First-principles data

According to DD-r2SCANH with spin-orbit coupling, Ba(IO3)2 (space group Fdd2) has a computed energy band gap of 6.82 eV.
At the r2SCAN level, Li2BeGeS4 (space group Pna21) shows a computed energy band gap of 3.01 eV.
At the DD-r2SCANH with spin-orbit coupling level, tetragonal ordered Sn0.5Ge0.5O2 (space group I41md) shows a computed energy band gap of 4.18 eV.
At the r2SCANh level, tetragonal ordered Cd0.25Zn0.75SiAs2 (space group P-4) shows a computed energy band gap of 1.87 eV.
According to HSE06, cubic Na6Ni3Si46 (space group Pm-3) has a computed energy band gap of 0.00 eV.
According to HSE06, hexagonal ordered WSe0.5S1.5 (space group P-6m2) has a computed energy band gap of 1.42 eV.
According to HSE06, Cu6TiWTe8 (space group F-43m) has a computed energy band gap of 1.23 eV.
At the HSE06 level, monoclinic PbSnGeTe3 (space group Cm) shows a computed energy band gap of 0.76 eV.
At the HSE06 level, tetragonal Tl2ZnSiTe4 (space group I-42m) shows a computed energy band gap of 1.00 eV.
According to HSE06, tetragonal ZnBeSe2 (space group P-4m2) has a computed energy band gap of 3.45 eV.
At the HSE06 level, monoclinic AgMgF5 (space group C2/c) shows a computed energy band gap of 3.26 eV.
According to r2SCAN, rhombohedral HgGa4P4Se (space group R3m) has a computed energy band gap of 1.16 eV.
At the r2SCANh level, tetragonal Al2GeTe (space group I-42d) shows a computed energy band gap of 1.77 eV.
According to r2SCAN+U, NiTaO4 (space group I41md) has a computed energy band gap of 0.83 eV.
According to r2SCAN, TaVSi (space group Pnma) has a computed energy band gap of 0.00 eV.
At the DD-r2SCANH with spin-orbit coupling level, Na2CdBr4 (space group Cmmm) shows a computed energy band gap of 5.86 eV.
According to HSE06, cubic PaCoGe (space group F-43m) has a computed energy band gap of 0.74 eV.
According to G0W0 with spin-orbit coupling, hexagonal ZrCl2 (zirconium(II) chloride) (space group P63/mmc) has a computed energy band gap of 1.49 eV.
At the r2SCAN+U level, tetragonal LiYVWO6 (space group P42/n) shows a computed energy band gap of 1.17 eV.
At the HSE06 level, orthorhombic Cs2SnTe3 (space group Pbca) shows a computed energy band gap of 1.47 eV.
According to r2SCAN, Mg4Zr3N7 (space group R3) has a computed energy band gap of 0.00 eV.
According to r2SCAN+rVV10, rhombohedral In5Se2S4 (space group R-3m) has a computed energy band gap of 0.00 eV.
At the HSE06 level, defect chalcopyrite manganese gallium sulfide shows a computed energy band gap of 3.52 eV. When it is measured, the band gap is 3.75 eV (single crystal, along c, spectroscopic ellipsometry).
According to HSE06, cubic Ba2Ge (space group Fm-3m) has a computed energy band gap of 0.35 eV.